crystal, space group, system, functional, remark, result, measured
KLi2SbSe4, I-42m, -, DFT-PBEsol, -, volume 26.6 Å³/atom, -
SrAg6Sn2, P4/mmm, "Ag-site Cu (14-fold site), 1 out of 24", r2SCAN+SOC, doubtful: it includes the strain energy of another functional's geometry, substitution energy 0.27 eV, -
Cs2BeO2, C2/m, -, DD-r2SCANH, -, computed widest gap near the Fermi level 5.278 eV; computed gap between filled and empty levels 5.278 eV, -
(001)-oriented CdO surface, Fm-3m, d_slab = 11.8 Å, DFT-PBEsol, -, computed band gap 0.00 eV, "bulk CdO (Fm-3m): band gap 0.84 eV (100 K, thermoreflectance)"
Ti5Cu2Al3, P-1, "neutral missing Cu atom, 30-atom supercell", DFT-r2SCAN, -, density of states within about 0.4 eV of the Fermi level 0.898 states/eV per atom, -
Sr4MoVO8, Cmmm, "neutral Sr self-interstitial, 28-atom host supercell, chemical potentials taken from the elemental phases", DFT-r2SCAN, doubtful, defect formation energy 3.73 eV, -
ZrSn2S4Se2, C2/m, "sheet, 1 layer", HISS, -, electron affinity 5.44 eV, -
(001)-oriented RuPt2 surface, I4/mmm, d_slab = 11.7 Å, r2SCAN+SOC, -, surface energy 1.79 J/m2, -
CsCl-type RuAl, -, -, DFT (LDA), -, density of states within about 0.4 eV of the Fermi level 0.740 states/eV per atom, -
Sr2Ti2AsSbOF2, I4mm, "(100) surface, 8.1 Å film", DFT-r2SCAN, -, electron affinity 2.45 eV, -
RuPtNi2Al4, P4mm, "neutral missing Al atom (next to 6 Al, 4 Ni and 4 Pt), 32-atom supercell", r2SCAN+rVV10, -, density of states within about 0.4 eV of the Fermi level 0.363 states/eV per atom, -
MgAsSe3, R-3, -, SCAN+rVV10, doubtful: it includes the strain energy of another functional's geometry, energy of formation -0.59 eV/atom, -